Computed values

At the r2SCAN+U level, Nd2Ti2O7 (P21) shows a volume per atom of 12.4 Å³/atom. When it is measured, the volume is 12.26 Å³/atom (293 K, diffraction).

At the r²SCAN level, CsCl-type TiCo (nonmagnetic calculation) shows a volume per atom of 12.8 Å³/atom.

At the r²SCAN level, B20 MnGe shows a volume per atom of 14.4 Å³/atom.

At the r2SCAN+U level, CoTe2O5 (#62) shows a volume per atom of 14.7 Å³/atom.

At the r²SCAN level, Co2VSi (Fm-3m) shows a volume per atom of 11.2 Å³/atom.

At the r²SCAN level, FeCo6 (C2/m) shows a volume per atom of 11.1 Å³/atom.

According to r²SCAN, BaAl2H8 (#128) has a volume per atom of 11.6 Å³/atom.

At the r²SCAN level, Al2CS (#164) shows a volume per atom of 15.9 Å³/atom.

According to r2SCAN+U, karrooite (MgTi2O5) (Cmcm) has a volume per atom of 11.4 Å³/atom. In experiments on it, the volume is 11.37 Å³/atom (diffraction).

According to r²SCAN, YMnSi (P4/nmm) has a volume per atom of 19.3 Å³/atom.

At the r2SCAN0 level, Sr5Sb2O2 (#46) shows a volume per atom of 29.3 Å³/atom.

At the r²SCAN level, Cu4MnS4 (#215) shows a volume per atom of 17.0 Å³/atom.